DFT results

Bi6O12W (space group R-3) by DFT-HSE06 => computed E_g^dir 3.67 eV
Ba2CdSe3 (space group Pnma) by r2SCAN+rVV10 => ρ_calc 5.56 g/cm^3, energy relative to competing phases -30 meV/atom, E_coh 4.18 eV/atom
ordered Cs0.5Na0.5N3 (space group R-3m) by DFT-r2SCAN => maximum zone-center phonon frequency without the nonanalytic correction 2232 cm⁻¹, frequency of the most intense Raman mode in the 120–400 cm⁻¹ range 167 cm⁻¹, scattering efficiency S of the strongest band at Raman shifts from 120 to 400 cm⁻¹ 8.6 10⁻⁹ per cm and steradian, Raman efficiency summed over all non-longitudinal modes between 120 and 400 cm⁻¹ 8.6 10⁻⁹ per cm and steradian, fraction of the full spectrum's integrated Raman intensity due to the strongest line from 120 to 400 cm⁻¹ 1 %
Mg6PdPt (space group P4/mmm) by DFT-r2SCAN => width of the energy window where the principal components of Re ε differ in sign 0.00 eV, chroma C* 11, L* value 79, a* -9, yellowness (b*) -7, smallest principal value of ħω_p 7.03 eV
NaGaSeS (space group Fmmm) by r2SCAN+rVV10 (remark: without LO-TO splitting) => highest-frequency Γ mode without LO–TO splitting 376 cm⁻¹
AsCaLi (space group Pnma) by r2SCAN+rVV10 => ΔE_f -1.24 eV/atom
B1 TbTe by DFT-r2SCAN => ρ_calc 8.11 g/cm^3, energy relative to competing phases 34 meV/atom, DOS at the Fermi level 0.55 per eV per atom
BBeNaO3 (space group P6_3/m) by r2SCAN+rVV10 => computed E_g^dir 5.96 eV
Zr6BePb2 (space group P-62m) by DFT-PBE => ρ_calc 8.06 g/cm^3, energy relative to competing phases -22 meV/atom, E_coh 5.40 eV/atom, DOS at the Fermi level 1.02 per eV per atom
rock-salt GaTe by DFT-r2SCAN => volume 25.1 Å3/atom; vs experimental value: GaTe (C2/m): volume 29.94 Å³/atom (diffraction)
Ba2Bi2O2Se3 (space group C2/m) by DFT-r2SCAN (remark: without LO-TO splitting) => highest-frequency Γ mode without LO–TO splitting 545 cm⁻¹
Cs2O3Ti (space group Cmcm) by DFT-HSE06 => computed bandgap energy 5.11 eV
Cl3Mn (space group P3_1) by r2SCAN+rVV10 => ρ_calc 3.04 g/cm^3, energy relative to competing phases 46 meV/atom, E_coh 3.22 eV/atom
KScO2 (space group R-3m) by the Bethe-Salpeter equation (on r2SCAN's bands) => E_b^BSE (lowest singlet exciton) 0.917 eV, energy difference ΔE between the lowest bright exciton and the lowest singlet state 0.000 meV, total oscillator strength of the lowest bright exciton 1.73 per nm³, oscillator strength of the first bright exciton along its strongest polarization direction 2.6 per nm³, ΔE_ST 176.5 meV
L21 AlCo2Fe by DFT-r2SCAN => ΔE_f -0.39 eV/atom; vs experimental value: AlCo2Fe (alloy, Pm-3m): formation enthalpy -90 kJ/mol (298 K, high-temperature direct synthesis calorimetry)
KLaP4Zn4 (space group P-3m1), temperature: 300 by Boltzmann equation in PET-MAD, on a structure that the potential relaxed and DFT didn't => coherence fraction κ_C/κ_L at 300 K (MLIP, BTE) 3 %, proportion of heat-carrying phonon scattering due to 4-phonon interactions at 300 K (Peierls-Boltzmann equation, machine-learning force field) 16 %, MFP below which phonons contribute 50% of κ_lat at 300 K (ML potential, BTE) 20.0 nm